Simulation summary

At the HISS level, Ni₂Ge (Pmmn, No. 59) shows a density of states within about 0.2 eV of the Fermi energy of 0.213 states/eV per atom.
At the MACE-MPA-0 (machine-learned potential) level, CsLiCdO2 (P3m1) shows a G_VRH of 24.86 GPa, a polycrystalline Young's modulus (Hill) of 64.34 GPa, an elastic tensor component C11 of 77.70 GPa, an elastic tensor component C12 of 28.82 GPa, an elastic tensor component C13 of 38.21 GPa and an elastic tensor component C33 of 113.9 GPa.
According to r2SCAN, La₂O₂S (I4/mmm, No. 139) has a cell volume per atom of 19.7 Å³ per atom. When La2O2S (P-3m1) is measured, the volume is 19.70 Å³/atom (diffraction).
At the r2SCAN+D3(BJ) level, SnO₂ (Ibam, No. 72) shows a lowest optical-branch frequency at the BZ center (negative for an imaginary mode) of -97.32 cm⁻¹, an orientationally averaged electronic relative permittivity ε_r,∞ of 3.408 and a directionally averaged long-wavelength refractive index of 1.846. Experiment gives SnO2 (P42/mnm) a refractive index of 2 (mean index). Experiment gives SnO2 (rutile, P42/mnm) an electronic permittivity of 4 (directional average).
At the r2SCAN level, CaPd2Sn (R-3m) (+4.5% uniaxial strain along [1-100], other dimensions held) shows a lowest optical-branch frequency at the BZ center (negative for an imaginary mode) of 72.12 cm⁻¹.
At the r2SCAN level, ScRhSi (P6̄2m, No. 189) shows a cell volume per atom of 15.7 Å³ per atom.
According to Stillinger-Weber (force field), ordered HgS₀.₅Te₀.₅ (P4̄m2, No. 115) has a cell volume per atom of 29.1 Å³ per atom.
According to PBEsol, Ru₃Ni (Pmm2, No. 25) has a Voigt-Reuss-Hill Poisson ratio ν_VRH of 0.292, a v_L (polycrystal) of 6.637 km/s, a transverse wave speed c_T in a polycrystalline solid of 3.597 km/s and a Debye characteristic temperature from elastic data of 512.3 K.
According to HSE06, ScTaO4 (C2/c) (on the lattice of LuTaO4) has a theoretical band gap E_g of 5.33 eV.
At the HSE06 level, In₄Se₃S₂ (C2/m, No. 12) shows a cell volume per atom of 24.8 Å³ per atom.
At the HSE06 level, Hf2Pt3 (I4/mmm) shows a formation energy from the elements of -1.27 eV per atom.
At the PET-OMat-S (machine-learned potential) level, HfFeS2 (P-31m) (remark: not the ground state) shows a highest Γ-point phonon frequency of the simulation cell of 390.6 cm⁻¹.
At the r2SCAN+SOC level, MnAl (Pm3̄m, No. 221) (-1% biaxial strain in the (111) plane) shows a net spin moment of 1.63 μB per atom.
According to HISS+SOC, Rb2NaTa3O9 (P-3m1) (on the lattice of K2NaTa3O9) has a theoretical band gap E_g of 4.29 eV.
At the r2SCAN level, ordered In₀.₇₅Ga₀.₂₅ (Pm3̄m, No. 221) shows a length of lattice vector a of 4.586 Å, a mass density of 7.130 g/cm³ and an average nearest-neighbor distance ⟨d_NN⟩ of 3.243 Å.
At the r2SCAN level, RbMoSO₆ (P312, No. 149) shows a formation energy from the elements of -1.54 eV per atom.